* RbCdYBr₆ [#149]: r2SCAN formation energy -1.9 eV per atom
* PNO [P32]: HSE06 (remark: doubtful: it includes the strain energy of another functional's geometry) formation energy -1.3 eV per atom; vs observed: PNO (alloy, I-42d): formation enthalpy -371.7 kJ/mol, or -1.284 eV/atom (298 K, high-temperature solution calorimetry in sodium molybdate melt)
* ZrWIr₆ [#187]: r²SCAN+D3(BJ) formation energy -0.6 eV per atom
* Cs₂MgPbSe₄ [#121]: PBEsol formation energy -0.9 eV per atom
* Ba₂HfTiRh₂As₄ [#21]: LDA formation energy -1.0 eV per atom
* stannite Ag₂CdSnS₄: r²SCAN+SOC formation energy -0.5 eV per atom; vs observed: Ag2CdSnS4 (phase not stated): formation enthalpy -383.3 kJ/mol, or -0.4966 eV/atom (298 K)
* HfCo₂In [#225]: PBEsol formation energy -0.3 eV per atom
* Zr₄RhCu [#65]: LDA formation energy -0.4 eV per atom
* Lu3ScC2F4 [Cm]: PBEsol formation energy -2.4 eV per atom
* ZnHg6Te7 [R3m]: PET-OMAD-S (machine-learned potential) formation energy -0.2 eV per atom
* TiRhAl₅ [#123]: LDA formation energy -0.6 eV per atom
* NaAlSi [#187]: HSE06 formation energy 0.0 eV per atom
* Nb₂RuCu [#65]: HSE06 formation energy -0.1 eV per atom
* Cu₂Al₂S₂TeSe [#1]: PET-OMAD-S (machine-learned potential) formation energy -0.6 eV per atom
* ordered Mg₀.₂Hg₀.₈S [#119]: PET-MAD-S 1.6 (machine-learned potential) formation energy -0.5 eV per atom
* V₃Ru [#71]: LDA (remark: doubtful: it includes the strain energy of another functional's geometry) formation energy -0.3 eV per atom